Computed values

Q: What does HSE06 hybrid DFT give for Ba₃Sc₂IrO₉ in P3̄m1?
A: The theoretical band gap is 1.1 eV.

Task: estimate the HSE06 hybrid DFT result for DyBiO₄ in I4₁/a (remark: 4f levels left out).
Answer: theoretical band gap 2.7 eV

Q: What does HSE06 hybrid DFT give for Ga₂GeSe in Pna2₁?
A: The theoretical band gap is 1.1 eV.

Q: What does r2SCAN meta-GGA give for SrLaZrTaO₄N₂ in P2₁?
A: The theoretical band gap is 2.4 eV.

Q: What does HSE06 hybrid DFT give for AcTaO₄ in P2₁/c?
A: The theoretical band gap is 5.6 eV.

Q: What does r2SCAN+U give for CsW₆Sb₂O₂₄(NO₂) in R3?
A: The theoretical band gap is 1.8 eV.

Q: What does B3LYP give for ramsdellite TiO₂?
A: The theoretical band gap is 4.4 eV.
In experiments on TiO2 (tetragonal), the band gap is 3.05 eV.

Task: estimate the HSE06 hybrid DFT result for Sb₂Te₃ in C2/m.
Answer: theoretical band gap 0.6 eV
Experimentally, Sb2Te3 (rhombohedral, R-3m) has a band gap of 0.3 eV.

Task: estimate the HSE06 hybrid DFT result for pyrite-type ZnO₂.
Answer: theoretical band gap 4.5 eV
Experimentally, ZnO2 (Pa-3) has a band gap of 4.5 eV (nanostructure, optical measurement).

Q: What does HSEsol give for HgBe₄Te₅ in P2₁?
A: The theoretical band gap is 2.2 eV.

Q: What does GW (G0W0@r2SCAN) give for B₃O₂F₅ in P2₁?
A: The theoretical band gap is 13.5 eV.

Task: estimate the HSE06 hybrid DFT result for zinc-blende CdSe.
Answer: theoretical band gap 1.5 eV
Measurements on it find a band gap of 1.7 eV (zincblende, 300 K).

Q: What does r2SCAN meta-GGA give for Ta₄W₇O₃₁ in Cm?
A: The theoretical band gap is 1.8 eV.

Q: What does HSE06 hybrid DFT give for K₂BaYSe₃I in P2₁/m?
A: The theoretical band gap is 2.9 eV.

Q: What does HSE06 hybrid DFT give for Ba₂ZrTeO₆ in Fm3̄m?
A: The theoretical band gap is 3.1 eV.

Q: What does HSE06 hybrid DFT give for ScBr₂F in Immm?
A: The theoretical band gap is 4.0 eV.

Q: What does HSE06 hybrid DFT give for BaLaAlO₄ in P2₁2₁2₁?
A: The theoretical band gap is 6.1 eV.

Task: estimate the HSE06 hybrid DFT result for YbYHf2Si8C3N11 in P1.
Answer: theoretical band gap 2.4 eV

Task: estimate the r2SCANh result for Li₃Ta₃OS₂F₁₂ in Cmcm.
Answer: theoretical band gap 3.7 eV

Task: estimate the DD-r2SCANH with spin-orbit coupling result for ThVO₄Br in Cmcm.
Answer: theoretical band gap 3.6 eV

Task: estimate the DD-r2SCANH result for ScAlO₃ in C2/m.
Answer: theoretical band gap 7.7 eV

Q: What does r2SCAN+rVV10 give for Li7MgCu4Ge3Si in R3m?
A: The theoretical band gap is 0.0 eV.

Task: estimate the HSE06 hybrid DFT result for Hg₄BeSe₅ in I4̄.
Answer: theoretical band gap 0.6 eV

Q: What does HSE06 hybrid DFT give for ordered Zr₀.₅Ti₀.₅O₂ in Pc?
A: The theoretical band gap is 4.6 eV.
Measurements on Zr0.5Ti0.5O2 (alloy, Pbcn) find a band gap of 3.65 eV (diffuse reflectance at room temperature).

Q: What does HSE06+D3 give for ZnGe₂O₂N₂ in R3̄m?
A: The theoretical band gap is 3.8 eV.

Task: estimate the r2SCAN meta-GGA result for Li₄CuZnSi₂ in P6̄m2.
Answer: theoretical band gap 0.0 eV

Q: What does r2SCAN meta-GGA give for LiPdH₂ in P4/mmm (ISPIN = 1)?
A: The theoretical band gap is 0.0 eV.

Q: What does HSE06 hybrid DFT give for FeSeS in Pmn2₁?
A: The theoretical band gap is 1.8 eV.

Task: estimate the HSE06 hybrid DFT result for AlB₄P₄N in R3m.
Answer: theoretical band gap 1.9 eV

Task: estimate the r2SCAN meta-GGA result for Mg₃Bi₂ in Ia3̄.
Answer: theoretical band gap 1.0 eV
In the lab, Mg3Bi2 (amorphous) shows a band gap of 0.15 eV (film).

Task: estimate the HSE06 hybrid DFT result for ZnIn₃SnN₅ in P2₁.
Answer: theoretical band gap 0.9 eV

Q: What does DFT (PBEsol) give for ZnPt2O5 in Pmn21?
A: The theoretical band gap is 0.7 eV.